Zr-In-Al compound Zr₂InAl (P4/mmm, #123), +1% biaxial strain in the (100) plane
functional: HISS
lowest zone-centre optic mode frequency (negative when imaginary): 100.8 cm⁻¹

nickel oxide NiO (P4₂/mmc, #131)
functional: PET-OMAD-S (machine-learned potential)
Voigt–Reuss–Hill shear modulus: 55.83 GPa
VRH Young's modulus: 153.4 GPa
stiffness matrix element C11: 285.0 GPa
stiffness matrix element C12: 101.3 GPa
stiffness matrix element C13: 179.5 GPa
stiffness matrix element C33: 433.8 GPa
experiment: NiO (Fm-3m): shear modulus 90.8 GPa (at 298 K, from the elastic constants), Young's modulus 231.9 GPa (single crystal, 298 K)

Al₂Ga₂P₃Sb (C2, #5), at 3 GPa
functional: PET-OMat-S (machine-learned potential)
lowest zone-centre optic mode frequency (negative when imaginary): 83.97 cm⁻¹

ZrRhP (F-43m)
functional: PBEsol
mean clamped-ion dielectric constant: 15.94
n∞ (orientational average): 3.992
optical anisotropy Δn (ne − no): 0.000

Zn3Al3SbAs2Se3 (Cm)
functional: HSE06
calculated band gap: 1.88 eV

MgLuAlO4 (Imma)
functional: DD-r²SCANH
calculated band gap: 6.61 eV

wurtzite GaN (P63mc), +2% biaxial strain in the (10-10) plane
functional: PBE0
lowest zone-centre optic mode frequency (negative when imaginary): 144.2 cm⁻¹

Ga₆Se₅S (P3m1, #156), at 1.5 GPa
functional: MACE-MPA-0+D3(BJ) (machine-learned potential)
atomic volume: 23.3 Å³/atom

sodium rhodium telluride NaRhTe₂ (R3̄m, #166)
functional: r²SCAN+D3(BJ)-ATM
calculated direct band gap: 0.917 eV

zirconium palladium antimonide Zr₂PdSb₃ (P4̄m2, #115), +3% biaxial strain in the (001) plane, other dimensions held
functional: SCAN
electronic DOS in a window of about ±0.2 eV centered on the Fermi energy: 0.532 states/eV per atom
E(ε) − E(0): 28.25 meV per atom
mean in-plane stress σ∥ (positive = tensile): 6.411 GPa

zirconium copper hydride Zr₂CuH₂ (I4/mmm, #139), on the lattice of Zr2PdH2
functional: HISS
remark: doubtful: it relaxed to a cell whose proportions differ from the given one's by over 8%
electronic DOS in a window of about ±0.2 eV centered on the Fermi energy: 0.270 states/eV per atom

Mg-La-Sn compound MgLaSn₂ (P4/mmm, #123)
functional: optB88-vdW
formation energy: -0.54 eV atom⁻¹